crystal & space group & case & method & remark & result & experiment \\
\hline
La2RuZn3 & R-3m & - & PBEsol & - & incompressibility 88 GPa & - \\
MgNbRh2 & P4/mmm & - & PBEsol & - & incompressibility 147 GPa & - \\
La2Pd2SiAs & P-6m2 & at 2 GPa & r2SCAN & - & cell volume per atom 22.1 Å³/atom & - \\
Ag2CrO2 & P-3m1 & - & PBEsol & - & magnetization M 0.54 Bohr magnetons per atom & - \\
Zr4AsP3Te2Se2 & P1 & - & MACE-MPA-0 (machine-learned potential) & - & formation energy -0.96 eV per atom & - \\
TiNbVW & F-43m & at 6 GPa & PBEsol & - & calculated bandgap 0.00 eV & - \\
ZrCrGe & I4/mmm & - & PBEsol & - & cell volume per atom 15.9 Å³/atom & - \\
La3YSc4Sb4 & I4mm & +3.6% shear strain between [001] and [100] & PBEsol & without LO-TO splitting & highest-frequency Γ mode without LO–TO splitting 239 cm^-1 & - \\
low-pressure magnesium boronitride & - & +1% biaxial strain in the (11-20) plane, other dimensions held & r2SCAN & - & calculated min. direct gap 1.815 eV & - \\
Sr2ZnO3 & Immm & - & LDA & without LO-TO splitting & highest-frequency Γ mode without LO–TO splitting 569 cm^-1 & - \\
Ba3B2Ti3O12 & P-62m & +1.6% biaxial strain in the (0001) plane & PBEsol & - & cell volume per atom 12.9 Å³/atom & unstrained Ba3B2Ti3O12 (P-62m): volume 13.03 Å³/atom (diffraction) \\
WPd3 & Fmmm & - & PET-OMat-S (machine-learned potential) & - & cell volume per atom 15.1 Å³/atom & - \\
PdPtSb2 & P-3m1 & - & MACE-MPA-0 (machine-learned potential) & - & cell volume per atom 21.3 Å³/atom & - \\
GaAl2Sb3 & I-4m2 & at 1 GPa & r2SCAN & - & volumetric strain -1.729 % & - \\
FePtMnNi5 & P4/mmm & - & PBEsol & - & frequency of the lowest Γ-point optical mode (negative values denote imaginary frequencies) 123.9 cm^-1 & - \\
Sr2LuWO6 & C2/m & - & HSE12 & without LO-TO splitting & highest-frequency Γ mode without LO–TO splitting 837 cm^-1 & - \\
PdAu7 & Fm-3m & - & HSE06 & - & formation energy -0.06 eV per atom & - \\
CoPb2I6 & C2/m & - & PBEsol & doubtful: the gap is so narrow that the bands may be crossed or inverted & calculated bandgap 0.11 eV & - \\
Mg2AsP7 & P1 & - & HSE06 & - & average distance d_avg from As to the 2 nearest atoms 2.294 Å & - \\
Sc2InGa2N5 & C2/m & - & optB88-vdW & doubtful: it includes the strain energy of another functional's geometry & formation energy -1.01 eV per atom & - \\
Li2InAlSe2S2 & C2 & - & MACE-MPA-0 (machine-learned potential) & - & formation energy -1.05 eV per atom & - \\
SrCaMgAsP & Cmc21 & - & r2SCAN & without LO-TO splitting & highest-frequency Γ mode without LO–TO splitting 311 cm^-1 & - \\
VIn3O4Cl4 & Fmm2 & - & r2SCAN+D3(BJ) & - & cell volume per atom 18.7 Å³/atom & - \\
TaZr3C2N2 & P-6m2 & - & PBEsol & - & incompressibility 271 GPa & - \\